When Na3AsP2H18 (P-3m1, no. 164) is calculated with WC (remark: doubtful: it includes the strain energy of another functional's geometry), the E_f is 0.08 eV/atom. We ran PBEsol on Ti3Co3GeSi2 (P-62m, no. 189) and found that its E_f is -0.77 eV/atom. When ordered Mg0.5Zn0.5Si0.5Ge0.5O3 (R3, no. 146) is calculated with PBE, the E_f is -2.09 eV/atom. When YScN2 (C2/m, no. 12) is calculated with SevenNet-0 (machine-learned potential), the E_f is -1.81 eV/atom. When Co6MoSi6 (P6/mmm) is calculated with r2SCAN (remark: doubtful: it includes the strain energy of another functional's geometry), the E_f is -0.35 eV/atom. We ran r2SCAN on CaLaAlO4 (I4mm) and found that its E_f is -3.53 eV/atom. We ran rVV10 on HfZr2S6 (P-3m1, no. 164) (remark: doubtful: it includes the strain energy of another functional's geometry) and found that its E_f is -1.43 eV/atom. When ordered Hf0.5Zr2.5N4 (R-3m, no. 166) is calculated with PET-MAD-S 1.6 (machine-learned potential), the E_f is -1.87 eV/atom. When a sheet of tetradymite-type Sb2SeTe2 (R-3m) (1 layer) is calculated with PW91 (remark: doubtful: it includes the strain energy of another functional's geometry), the E_f is -0.18 eV/atom. When GaAl2N3 (Cmc21, no. 36) is calculated with PBEsol, the E_f is -1.22 eV/atom. We ran PET-MAD-S 1.6 (machine-learned potential) on orthorhombic Ag3Sn and found that its E_f is 0.03 eV/atom. In experiments on it, the formation enthalpy is -18.76 kJ/mol (298.15 K, solid-state EMF at 327-427 K). When SnO2 (stannic oxide) (P42/nmc, no. 137) is calculated with LDA (remark: doubtful: it includes the strain energy of another functional's geometry), the E_f is -1.79 eV/atom. Experimentally, SnO2 (P42/mnm) has a formation enthalpy of -577.6 kJ/mol (298 K). When Sn3S4Se2 (P3m1, no. 156) is calculated with PBE (remark: doubtful: it includes the strain energy of another functional's geometry), the E_f is -0.33 eV/atom. When WMoSi4 (P4/mmm) is calculated with PBEsol, the E_f is -0.52 eV/atom. When PtNiZn2 (Pmmm, no. 47) is calculated with r2SCAN (remark: doubtful: it includes the strain energy of another functional's geometry), the E_f is -0.43 eV/atom. We ran LDA on MnPSe3 (R-3) (remark: not the ground state; doubtful: it includes the strain energy of another functional's geometry) and found that its E_f is -0.11 eV/atom. When ordered Ge0.25Si0.75 (R3m, no. 160) is calculated with PET-OMat-S (machine-learned potential), the E_f is 0.02 eV/atom. We ran PBE on Ba2SnPbHf4O12 (Pmm2, no. 25) and found that its E_f is -2.96 eV/atom. When ordered MgSn2.5Ge0.5O4 (Pm, no. 6) is calculated with WC, the E_f is -1.59 eV/atom. When SnAsSe3 (R-3, no. 148) is calculated with rev-vdW-DF2, the E_f is -0.13 eV/atom. We ran optB88-vdW on InGa2Al3As2P4 (P1, no. 1) (remark: doubtful: it includes the strain energy of another functional's geometry) and found that its E_f is -0.50 eV/atom. We ran MACE-MPA-0 (machine-learned potential) on Ca2CuO3 (Immm) and found that its E_f is -2.31 eV/atom. When La3Y3TaNbO14 (P1, no. 1) is calculated with SevenNet-0 (machine-learned potential), the E_f is -3.38 eV/atom. When ordered ZrMo1.5W0.5N3 (Cm, no. 8) is calculated with BLYP (remark: doubtful: it includes the strain energy of another functional's geometry), the E_f is -0.84 eV/atom.